Calculated properties

According to HSE06, a neutral vacancy on the Ti sublattice in triclinic LaYTiO5 [P1, #1] (calculated in a cell of 32 atoms) has a theoretical largest gap near E_F of 2.213 eV, a theoretical highest occupied to lowest unoccupied eigenvalue gap of 2.213 eV, a net spin magnetisation per cell of 4 μB and a largest local spin magnetic moment μ_spin of 1.171 μB.
At the DSH level, ilmenite-type NaMnCl3 shows a theoretical largest gap near E_F of 7.375 eV, a theoretical highest occupied to lowest unoccupied eigenvalue gap of 7.375 eV and a largest local spin magnetic moment μ_spin of 4.709 μB.
According to HSE06, cubic NaBaZrNbO6 [F-43m, #216] has a theoretical largest gap near E_F of 3.757 eV and a theoretical highest occupied to lowest unoccupied eigenvalue gap of 3.757 eV.
According to HSE06, triclinic Na2H2Ni3P2O10 [P-1, #2] has a theoretical largest gap near E_F of 4.975 eV, a theoretical highest occupied to lowest unoccupied eigenvalue gap of 4.975 eV and a largest local spin magnetic moment μ_spin of 1.744 μB.
According to HSE06+D3(BJ), Hg substituting for Ga (site 3 of 3) in InGa3Te4 [P63mc] (1 in 18) has a theoretical largest gap near E_F of 0.524 eV and a theoretical highest occupied to lowest unoccupied eigenvalue gap of 0.000 eV.
At the BEEF-vdW level, a neutral Mg antisite on the Ga site in monoclinic MgGaAlO4 [Cm, #8] (calculated in a cell of 28 atoms) shows a theoretical largest gap near E_F of 4.018 eV and a theoretical highest occupied to lowest unoccupied eigenvalue gap of 0.000 eV.
According to evGW0@r2SCAN, a Pt dopant on a Pd site in half-Heusler ZrPdGe [F-43m, #216] (on 1 of 16 sublattice sites) has a theoretical largest gap near E_F of 1.067 eV and a theoretical highest occupied to lowest unoccupied eigenvalue gap of 1.067 eV.
According to HSE12, a Na dopant on a Ba site in rhombohedral Ba2LaRuO6 [R-3, #148] (on 1 of 6 sublattice sites) (remark: not the ground state; doubtful) has a theoretical largest gap near E_F of 0.798 eV.
At the HSE06 level, Fe substituting for Ge in NaGaGeS4 [I-4] (1 in 4) shows a theoretical largest gap near E_F of 1.243 eV, a theoretical highest occupied to lowest unoccupied eigenvalue gap of 1.243 eV, a net spin magnetisation per cell of 4 μB and a largest local spin magnetic moment μ_spin of 3.439 μB.
According to HSE06, 3R-LaCuO2 has a theoretical largest gap near E_F of 3.867 eV and a theoretical highest occupied to lowest unoccupied eigenvalue gap of 3.867 eV.
At the r2SCAN+SOC level, rhombohedral HfNiSi [R-3m, #166] shows a theoretical largest gap near E_F of 0.265 eV and a theoretical highest occupied to lowest unoccupied eigenvalue gap of 0.265 eV.
According to DD-RSH-CAM, an In dopant on a Ge site in tetragonal K2CdGeO4 [I-4, #82] (on 1 of 4 sublattice sites) has a theoretical largest gap near E_F of 2.831 eV, a theoretical highest occupied to lowest unoccupied eigenvalue gap of 2.206 eV, a net spin magnetisation per cell of 1 μB and a largest local spin magnetic moment μ_spin of 0.278 μB.
Experimentally, undoped Y2O3 (cubic, Ia-3) has a band gap of 5.6 eV. According to evGW0@r2SCAN, a P dopant on an O site (6-fold site) in A-type Y2O3 (on 1 of 18 sublattice sites) has a theoretical largest gap near E_F of 2.668 eV and a theoretical highest occupied to lowest unoccupied eigenvalue gap of 1.493 eV.
At the DD-PBE0 level, a F dopant on an O site (site 4 of 4) in triclinic K6CuSi2O8 [P-1, #2] (on 1 of 16 sublattice sites) shows a theoretical largest gap near E_F of 5.091 eV, a theoretical highest occupied to lowest unoccupied eigenvalue gap of 5.091 eV, a net spin magnetisation per cell of 1 μB and a largest local spin magnetic moment μ_spin of 0.747 μB.
According to HSE06, a Nb dopant on a Si site (site 2 of 2) in monoclinic Y2Si2O7 [P21/m, #11] (on 1 of 8 sublattice sites) has a theoretical largest gap near E_F of 3.648 eV, a theoretical highest occupied to lowest unoccupied eigenvalue gap of 2.367 eV, a net spin magnetisation per cell of 1 μB and a largest local spin magnetic moment μ_spin of 0.372 μB.
At the r2SCAN+rVV10 level, a neutral Ba interstitial in trigonal BaMnWO6 [P312, #149] (calculated in a cell of 27 atoms) shows a theoretical largest gap near E_F of 1.270 eV and a theoretical highest occupied to lowest unoccupied eigenvalue gap of 1.270 eV.
At the r2SCANh level, In8P7Sb [R3m] shows a theoretical largest gap near E_F of 0.231 eV and a theoretical highest occupied to lowest unoccupied eigenvalue gap of 0.231 eV.
In the lab, undoped HfO2 (amorphous) shows a band gap of 5.7 eV (electron energy loss spectroscopy). At the HSE06 level, a Cr dopant on a Hf site in tetragonal HfO2 (on 1 of 8 sublattice sites) shows a theoretical largest gap near E_F of 4.270 eV, a theoretical highest occupied to lowest unoccupied eigenvalue gap of 4.270 eV, a net spin magnetisation per cell of 2 μB and a largest local spin magnetic moment μ_spin of 1.767 μB.
At the PBEsol level, In3Ga5P5As3 [Pmm2] shows a theoretical largest gap near E_F of 0.520 eV and a theoretical highest occupied to lowest unoccupied eigenvalue gap of 0.520 eV.
According to r2SCAN+D3(BJ), I substituting for Br (site 1 of 3) in C6NH6Br3 [P21/m] (1 in 6) has a theoretical largest gap near E_F of 3.706 eV and a theoretical highest occupied to lowest unoccupied eigenvalue gap of 3.706 eV.
At the HSE06@PBE level, a Sn dopant on a Pb site in hexagonal PbCdSe2 [P63mc, #186] (on 1 of 8 sublattice sites) shows a theoretical largest gap near E_F of 1.526 eV and a theoretical highest occupied to lowest unoccupied eigenvalue gap of 1.526 eV.
At the HSE06 level, Nb substituting for Zr in ZrTiNi2Ge2 [R3m] (1 in 4) shows a theoretical largest gap near E_F of 0.790 eV and a theoretical highest occupied to lowest unoccupied eigenvalue gap of 0.000 eV.
At the GW (G0W0 from r2SCAN) level, trigonal BaMnZnF6 [P312, #149] shows a theoretical largest gap near E_F of 6.026 eV and a theoretical highest occupied to lowest unoccupied eigenvalue gap of 6.026 eV.
In experiments on HInO2 (Pmn21), the optical gap is 3.7 eV (at an unstated temperature, by diffuse reflectance, on a powder). At the TM level, cubic HInO2 [P213, #198] shows a theoretical largest gap near E_F of 1.914 eV and a theoretical highest occupied to lowest unoccupied eigenvalue gap of 1.914 eV.
At the GFN1-xTB (tight binding) level, a Te dopant on a Se site (site 2 of 3) in a sheet of ordered MoS0.5Se1.5 (on 1 of 18 sublattice sites) shows a theoretical largest gap near E_F of 1.289 eV and a theoretical highest occupied to lowest unoccupied eigenvalue gap of 1.289 eV.
Measurements on GeS2 (amorphous, glass) find an optical gap of 3.2 eV (approximate). At the GW (G0W0 from r2SCAN) level, monoclinic GeS2 [Pc, #7] shows a theoretical largest gap near E_F of 4.304 eV and a theoretical highest occupied to lowest unoccupied eigenvalue gap of 4.304 eV.
According to r2SCANh, triclinic Bi3Sb3Se2Te7 [P1, #1] has a theoretical largest gap near E_F of 0.900 eV and a theoretical highest occupied to lowest unoccupied eigenvalue gap of 0.900 eV.
At the HSE06 level, tetragonal ordered Cd0.5Zn0.5Te [P-4m2, #115] shows a theoretical largest gap near E_F of 1.736 eV and a theoretical highest occupied to lowest unoccupied eigenvalue gap of 1.736 eV.
According to HISS, a neutral Se antisite on the S site (site 3 of 5) in monoclinic CdZn5S5Se [Cm, #8] (calculated in a cell of 36 atoms) has a theoretical largest gap near E_F of 2.974 eV and a theoretical highest occupied to lowest unoccupied eigenvalue gap of 2.974 eV.
At the HSE06 level, monoclinic Pb6SSe3Te2 [C2/m, #12] shows a theoretical largest gap near E_F of 0.880 eV and a theoretical highest occupied to lowest unoccupied eigenvalue gap of 0.880 eV.
At the B3PW91 level, a P dopant on an O site (site 1 of 5) in monoclinic InVO4 [C2/m, #12] (on 1 of 32 sublattice sites) shows a theoretical largest gap near E_F of 2.056 eV, a theoretical highest occupied to lowest unoccupied eigenvalue gap of 1.769 eV, a net spin magnetisation per cell of 1 μB and a largest local spin magnetic moment μ_spin of 0.317 μB.
At the LC-ωPBE level, a neutral C vacancy in MnCO3 [P2/c] (40-atom cell) (remark: not the ground state; doubtful) shows a theoretical largest gap near E_F of 5.246 eV and a theoretical highest occupied to lowest unoccupied eigenvalue gap of 5.246 eV.